Simulation summary

At the DFT-PBEsol level, Ta3ZrW2 (P4/mmm) (+3% uniaxial strain along [001]) shows a volume of 18 Å³/atom.
According to TM, strontium orthosilicate (Sr$_2$SiO$_4$) (I4/mmm, No. 139) has a harmonic mean of the directional hole effective masses of 1.168 m0.
According to DFT-HSE06, SrPbSSe (P4/mmm, No. 123) has an enthalpy of formation of -1.4 eV atom⁻¹.
According to DFT-r2SCAN, CsNaSeF6 (P312, trigonal) (biaxial ε∥ = +1%, (0001) plane) has a theoretical minimum direct energy gap of 4.888 eV.
According to DFT-PBEsol, Na$_2$PdO$_3$ (C2/m, No. 12) (remark: doubtful) has a harmonic mean of the directional hole effective masses of 2.034 m0.
At the DFT-r2SCAN level, Cs$_3$CuF$_6$ (P$\bar{1}$, No. 2) shows a volume of 20 Å³/atom.
At the DFT-PBEsol level, MgCu$_2$SiS$_4$ (Pmn2$_1$, No. 31) (+0.5% isotropic strain within the (001) plane) shows a static k value of 9.
At the DFT (LDA) level, L12 titanium trialuminide (Pm$\bar{3}$m, No. 221) shows an electronic density of states near the Fermi level (within about 0.2 eV) of 0.597 states/eV per atom and a mean carrier speed at the Fermi energy of 5.170 10⁵ m/s.
At the DFT-PBEsol level, YRhAu$_2$ (P4/mmm, No. 123) shows a lowest optical phonon frequency at Γ (imaginary shown as negative) of 97.94 cm⁻¹.
According to DFT-r2SCAN, HfMo$_3$N$_4$ (Pm$\bar{3}$m, No. 221) has a volumetric mass density of 10.34 g/cc, an average nearest-neighbour interatomic distance of 2.189 Å, a length of lattice vector a of 4.378 Å and an average of the 6 shortest interatomic distances from the Mo site of 2.189 Å.
According to DFT-r2SCAN, PbMgSnS3 (Imm2) has a volume of 23 Å³/atom.
At the DFT-HSE06 level, Ca3WO6 (C2/m) (+1.5% uniaxial strain along [100]) shows a theoretical electronic band gap of 4.6 eV. Experimentally, unstrained Ca3WO6 (P21/c) has a band gap of 3.6 eV (powder, diffuse reflectance).
At the vdW-DF-C09 level, FeIr3 (P4/mmm) (+2.25% biaxial strain in the (001) plane, other dimensions held) shows an electronic density of states near the Fermi level (within about 0.4 eV) of 1.109 states/eV per atom and a largest atomic spin magnetic moment of 2.510 μ_B.
At the DFT-HSE06 level, BaCaMgAu$_2$ (I$\bar{4}$m2, No. 119) (remark: doubtful: it includes the strain energy of another functional's geometry) shows an enthalpy of formation of -0.6 eV atom⁻¹.
At the OFR2 level, VNi$_3$ (I4/mmm, No. 139) (lattice parameters set to TaNi$_3$ values) shows a mean carrier speed at the Fermi energy of 2.522 10⁵ m/s and a largest atomic spin magnetic moment of 0.000 μ_B.
According to DFT-PBEsol, MgHgSi$_2$As$_4$ (I$\bar{4}$, No. 82) has an enthalpy of formation of -0.1 eV atom⁻¹.
According to PET-MAD-S 1.6 (machine-learned potential), HgCd$_2$ZnTe$_4$ (I$\bar{4}$, No. 82) has an enthalpy of formation of -0.5 eV atom⁻¹.
At the HSE06+D3(BJ) level, Sb$_4$S$_2$Te$_3$Se (Pm, No. 6) shows a theoretical electronic band gap of 0.5 eV.
At the PET-OMat-S (machine-learned potential) level, LaFeGe (I4$_1$md, No. 109) (remark: not the ground state) shows a volume of 22 Å³/atom.
According to MACE-MPA-0 (machine-learned potential), SrHfPd$_2$ (P4/mmm, No. 123) (remark: without LO-TO splitting) has a top zone-centre optical mode of 141 cm⁻¹.
At the PET-OMat-S (machine-learned potential) level, Al5InAs6 (P-31m) (-2% uniaxial strain along [1-100]) shows a lowest optical phonon frequency at Γ (imaginary shown as negative) of 54.39 cm⁻¹.
According to DFT (LDA), Hf$_3$SeS (Cmcm, No. 63) (remark: doubtful: it includes the strain energy of another functional's geometry) has an enthalpy of formation of -1.1 eV atom⁻¹.
According to HSE12s, CoMo (Pm$\bar{3}$m, No. 221) (remark: not the ground state) has a theoretical electronic band gap of 0.0 eV.
According to optB88-vdW, SnPbSi$_2$O$_8$ (Cmmm, No. 65) has a volume of 11 Å³/atom.
According to HSE06+D3, stibnite Sb2S3 (Pnma) (+2% uniaxial strain along [001]) has a lowest optical phonon frequency at Γ (imaginary shown as negative) of 18.29 cm⁻¹.
At the PET-OMAD-S (machine-learned potential) level, Lu$_{10}$CuAu (I4/mmm, No. 139) (under uniaxial strain of +2.4% in the [001] direction) shows a lowest optical phonon frequency at Γ (imaginary shown as negative) of 43.77 cm⁻¹.
According to PET-OMAD-S (machine-learned potential), rock-salt gallium(III) nitride (Fm$\bar{3}$m, No. 225) (uniaxially strained by +2% along [001], zero transverse strain) has an E$_{strained}$ − E$_{unstrained}$ of 3.976 meV atom⁻¹ and a σ$_{uniaxial}$ (tensile > 0) of 6.392 GPa.
According to DFT-r2SCAN, Mg$_3$Te$_2$Se (Immm, No. 71) (remark: doubtful) has a static k value of 37.
According to DFT-r2SCAN, Cu2SiS3 (Imm2) has a volume of 17 Å³/atom.
At the vdW-DF2 level, CsRbLi4BiSb (Pmm2) shows a volume of 33 Å³/atom.
At the PET-MAD-S 1.6 (machine-learned potential) level, Li$_6$BiSb (P4/mmm, No. 123) (1/1 superlattice) shows an incompressibility of 30 GPa.
At the MS1 level, indium niobate (InNbO$_4$) (P2$_1$2$_1$2, No. 18) shows an enthalpy of formation of -2.3 eV atom⁻¹.